First-principles data

Task: estimate the HSE06 result for orthorhombic Cs2PdBiP [Ama2].
Answer: calculated direct gap Eg^dir 1.41 eV

Q: What does HSE06 give for rhombohedral K2NiCl6 [R-3m]?
A: The calculated direct gap Eg^dir is 1.73 eV.

Q: What does r2SCAN+U+rVV10 give for cubic CsFeGeO4 [F-43m]?
A: The calculated direct gap Eg^dir is 3.55 eV.

Task: estimate the r2SCAN+rVV10 result for elpasolite Cs2LiCeBr6.
Answer: calculated direct gap Eg^dir 1.16 eV

Q: What does HSE06 give for rhombohedral Mg2Al2SbSe5 [R-3m]?
A: The calculated direct gap Eg^dir is 1.08 eV.

Task: estimate the HSE06 result for trigonal TlPd2Se3 [P-3m1].
Answer: calculated direct gap Eg^dir 0.43 eV

Q: What does HSE06 give for orthorhombic Li2PdO2 [Immm]?
A: The calculated direct gap Eg^dir is 3.73 eV.

Task: estimate the HSE06 result for orthorhombic CuGaTe2 [Pna2_1].
Answer: calculated direct gap Eg^dir 1.46 eV
Measurements on CuGaTe2 (chalcopyrite, I-42d) find a band gap of 1.24 eV.

Q: What does HSE06 give for NaBaYF6 [P-6]?
A: The calculated direct gap Eg^dir is 9.19 eV.

Q: What does HSE06 give for monoclinic CuTiF4 [P2_1/c]?
A: The calculated direct gap Eg^dir is 3.06 eV.

Q: What does HSE06 give for Ca2GeO4 [Cmce]?
A: The calculated direct gap Eg^dir is 5.22 eV.

Q: What does HSEsol give for CsCu2Cl3 [Cmcm]?
A: The calculated direct gap Eg^dir is 3.57 eV, the calculated density is 3.91 g cm⁻³ and the energy relative to the most stable decomposition products is -24 meV/atom.
Experiment gives CsCu2Cl3 (Cmcm) an optical gap of 4.33 eV (film, 90 K, optical absorption).